Calculated properties

| Formula | Space group | System | measured | Method | Volume per atom [Å³ per atom] |
|---|---|---|---|---|---|
| NiAs-type aluminum arsenide | - | -2.4% (0001) biaxial strain | unstrained AlAs (F-43m): volume = 22.67 Å³/atom (diffraction) | LDA | 17.1 |
| BiCsK2 | Immm | - | - | LDA | 38.1 |
| Si2Sn3 | R3m | - | - | HISS | 28.1 |
| 9R-barium ruthenate | - | uniaxially strained by -0.8% along [0001] | unstrained BaRuO3 (R-3m): volume = 13.78 Å³/atom (diffraction) | r2SCAN+SOC | 13.7 |
| HfMnNiTi | P4mm | - | - | PET-OMat-S (machine-learned potential) | 14.6 |
| GeO4Sn | I-4m2 | -1% (001) biaxial strain | - | PBEsol | 12.1 |
| CaC2-type barium peroxide | - | uniaxially strained by -3% along [100] | unstrained BaO2 (I4/mmm): volume = 16.33 Å³/atom (diffraction) | r2SCAN | 16.4 |
| BaCa2Zn2 | Cmmm | - | - | PET-OMat-S (machine-learned potential) | 33.6 |
| FeSi-type chromium monosilicide | - | - | volume = 12.33 Å³/atom (diffraction) | PBEsol | 11.8 |
| Sc2In2S | R-3m | -0.5% uniaxial strain along [11-20] | - | HSE06 | 22.4 |
| Ag2BrH6IN2 | Pm | - | - | optB88-vdW | 15.1 |
| AsLaRh | I41md | -1.5% (001) biaxial strain | unstrained AsLaRh (I41md): volume = 21.84 Å³/atom (diffraction) | SOGGA | 20.9 |
| Al9Mo2Ti | Fmmm | - | - | HSEsol | 14.8 |
| Pb2SSe2Sn2Te | Cm | - | - | PET-OMAD-S (machine-learned potential) | 27.8 |
| CaLa2O6Sn | R-3 | - | - | PBEsol | 14.4 |
| Al4Ga2YZn | P4/mmm | - | - | LDA | 17.9 |
| Pt2Cu | C2/c | - | - | PBEsol | 14.0 |
| CaF6Ge | Fm-3m | - | - | SevenNet-0 (machine-learned potential) | 17.2 |
| Ti4RhPd | P4/mmm | -2% biaxial strain in the (001) plane | - | AM05 | 15.1 |
| Mn2Ni9Sn | P-3m1 | - | - | r2SCAN | 11.7 |
| Cd2ClI5Mn | Cm | - | - | r2SCAN+rVV10 | 33.8 |
| CuHf2Rh | P4/mmm | - | - | r2SCAN+SOC | 16.9 |
| Zr6CuAg | Pm-3 | - | - | MACE-MPA-0 (machine-learned potential) | 20.4 |
| Cd3S3SeZn | Pm | - | - | Stillinger-Weber (force field) | 24.2 |